DFT results

* GeMgN2 in R3m: PBE0@PBE computed band gap 2.12 eV; vs experiment: GeMgN2 (Pna21): band gap 4.28 eV (film, optical transmittance)
* OTe3Zn4 in P-43m: PET-OMAD-S (machine-learned potential) bulk modulus 62 GPa
* α-C2Y, at 12 GPa: r2SCAN+SOC computed band gap 0.00 eV; vs experiment: C2Y (CaC2 type (C11a), body-centred tetragonal, I4/mmm) at ambient pressure: band gap 0 eV (a metal, no gap)
* C3Hf2Zr in P-3m1, on the lattice of Hf2TiC3: PBE computed band gap 0.00 eV
* NaH in Fm-3m: PBE mean electron effective mass 0.48 m_e
* Al5MoNbTi in P4/mmm: PET-OMat-S (machine-learned potential) volume 16.1 Å³/atom
* KLiTe in P4/nmm, +2% uniaxial strain along [001], other dimensions held: LDA energy relative to the unstrained cell 1.098 meV/atom, uniaxial stress, positive in tension 0.677 GPa
* BaP2Pb2 in P-3m1: PBEsol elastic constant C11 59.03 GPa, elastic constant C12 57.35 GPa, elastic constant C13 21.80 GPa, elastic constant C33 47.99 GPa, elastic constant C44 23.65 GPa
* LiH in Fm-3m: PBEsol Poisson's ratio (Hill average) 0.068, longitudinal speed of sound in a polycrystal 10.82 km/s, transverse speed of sound in a polycrystal 7.366 km/s, elastic Debye temperature 1203 K; vs experiment: Poisson's ratio 0.106 (isotropic average of measured elastic constants), longitudinal speed of sound 10.05 km/s (polycrystal, 298 K, 7Li isotope, ultrasound), transverse speed of sound 6.75 km/s (polycrystal, 298 K, 7Li isotope, ultrasound), Debye temperature 936 K (0 to 298 K, calorimetric, average over temperature range)
* SrPd5 in P6/mmm: PET-OMAD-S (machine-learned potential) shear modulus (Hill average) 54.35 GPa, Young's modulus (Hill average) 142.5 GPa, elastic constant C11 179.1 GPa, elastic constant C12 82.89 GPa, elastic constant C13 95.65 GPa, elastic constant C33 239.8 GPa
* Li3Sb in Fm-3m, +3.6% shear strain between [001] and [110]: PBEsol+D3 (remark: doubtful: differences from other cells or methods may come from unequal k-meshes, smearings or other settings) mean electron effective mass 0.35 m_e
* wurtzite ZnO in P63mc, -0.8% biaxial strain in the (0001) plane: PBE hole mass (harmonic mean over directions) 0.440 m_e; vs experiment: unstrained ZnO (P63mc): hole mass 0.59 m_e (overall value)